{"formula": "rhombohedral ordered CdS₀.₈Se₀.₂", "sg": "R3m, rhombohedral", "xc": "GGA-PBE", "lattice parameter a [Å]": 4.231, "cell length c [Å]": 51.87, "volumetric mass density [g/cm^3]": 4.765, "average distance from each atom to its closest neighbor [Å]": 2.578, "min. internuclear distance [Å]": 2.564}
{"formula": "Ga2Al2As3Bi", "sg": "Pm", "xc": "GGA-PBE", "lattice parameter a [Å]": 7.253, "cell parameter along the b axis [Å]": 4.188, "cell length c [Å]": 7.275, "β (conventional cell) [degrees]": 109.5}
{"formula": "triclinic ordered Si₀.₅Ge₀.₅", "sg": "P1, triclinic", "xc": "GGA-PBE", "lattice parameter a [Å]": 3.969, "cell parameter along the b axis [Å]": 6.878, "cell length c [Å]": 10.48}
{"formula": "trigonal ordered Si₀.₁₂₅Ge₀.₈₇₅", "sg": "P3m1, trigonal", "xc": "GGA-PBEsol", "lattice parameter a [Å]": 3.991, "cell length c [Å]": 13.06}
{"formula": "rhombohedral Ga₂GeTe", "sg": "R3m, rhombohedral", "xc": "LDA", "lattice parameter a [Å]": 4.153, "cell length c [Å]": 20.47, "volumetric mass density [g/cm^3]": 5.534, "average distance from each atom to its closest neighbor [Å]": 2.491, "min. internuclear distance [Å]": 2.417}
{"formula": "Co4Cu", "sg": "Immm", "xc": "LDA", "lattice parameter a [Å]": 2.429, "cell parameter along the b axis [Å]": 3.448, "cell length c [Å]": 12.15, "volumetric mass density [g/cm^3]": 9.765, "average distance from each atom to its closest neighbor [Å]": 2.391, "min. internuclear distance [Å]": 2.382}
{"formula": "rhombohedral BiFeO3", "sg": "R3c", "case": "Sn substituting for Bi, 1 in 6", "xc": "GGA-PBE", "lattice parameter a [Å]": 5.574, "cell length c [Å]": 14.11, "average distance from the dopant site to its 6 nearest neighbors [Å]": 2.162, "lattice volume change on a per-atom basis [%]": -1.212}
{"formula": "monoclinic YNbO₄", "sg": "P2/c, monoclinic", "case": "N atom occupying an O lattice site (4-fold site), 6.25% N", "xc": "GGA-PBEsol", "lattice parameter a [Å]": 5.056, "cell parameter along the b axis [Å]": 5.417, "cell length c [Å]": 5.339, "mean dopant–nearest-neighbour distance [Å]": 1.973, "lattice volume change on a per-atom basis [%]": 0.783}
{"formula": "La5Pb3Cl", "sg": "P63/mcm", "xc": "r²SCAN", "lattice parameter a [Å]": 9.749, "cell length c [Å]": 6.969}
{"formula": "tetragonal ordered Hf₀.₅Zr₀.₅Se₂", "sg": "I-4m2, tetragonal", "xc": "GGA-PBEsol", "lattice parameter a [Å]": 5.271, "cell length c [Å]": 10.92}
{"formula": "HfZrN2", "sg": "Pm", "xc": "r²SCAN", "lattice parameter a [Å]": 5.584, "cell parameter along the b axis [Å]": 3.216, "cell length c [Å]": 7.906}
{"formula": "hexagonal Mo₃AlC₂", "sg": "P6₃/mmc, hexagonal", "case": "Pb atom occupying an Al lattice site, 25% Pb", "xc": "r²SCAN", "lattice parameter a [Å]": 3.083, "cell length c [Å]": 18.61, "average distance from the dopant site to its 12 nearest neighbors [Å]": 3.082, "lattice volume change on a per-atom basis [%]": 2.777}
{"formula": "rhombohedral BaTa₃O₆", "sg": "R3m, rhombohedral", "case": "Hf atom occupying a Ta lattice site, 11.1% Hf", "xc": "GGA-PBEsol", "lattice parameter a [Å]": 12.18, "cell length c [Å]": 2.862, "average distance from the dopant site to its 6 nearest neighbors [Å]": 2.174, "lattice volume change on a per-atom basis [%]": 0.638}
{"formula": "orthorhombic TiWO₅", "sg": "Pmn2₁, orthorhombic", "xc": "GGA-PBE", "lattice parameter a [Å]": 3.802, "cell parameter along the b axis [Å]": 3.940, "cell length c [Å]": 12.65, "volumetric mass density [g/cm^3]": 5.462, "average distance from each atom to its closest neighbor [Å]": 1.807, "min. internuclear distance [Å]": 1.687}
{"formula": "triclinic MnSb₂Se₄", "sg": "P-1, triclinic", "xc": "rVV10", "remark": "not the ground state", "lattice parameter a [Å]": 4.049, "cell parameter along the b axis [Å]": 6.972, "cell length c [Å]": 14.05}
{"formula": "orthorhombic CaCl2", "sg": "Pnnm", "xc": "r²SCAN", "lattice parameter a [Å]": 6.240, "cell parameter along the b axis [Å]": 6.493, "cell length c [Å]": 4.157, "volumetric mass density [g/cm^3]": 2.188, "average distance from each atom to its closest neighbor [Å]": 2.745, "min. internuclear distance [Å]": 2.745, "experiment": "a = 6.261, b = 6.429, c = 4.167 Å (298 K, X-ray powder diffraction, on the paper's own axes), density 2.15 g/cm³ (given as specific gravity)"}